Simulation summary

infinite-layer CaCuO2, -1.5% uniaxial strain along [110] | PET-MAD-S 1.6 (machine-learned potential) (remark: without LO-TO splitting) | highest phonon wavenumber at q = 0 (without LO–TO splitting) 619 cm⁻¹; vs measured: CaCuO2 (infinite-layer, P4/mmm): highest zone-centre phonon = 573 cm⁻¹ (film, 300 K, infrared reflectivity)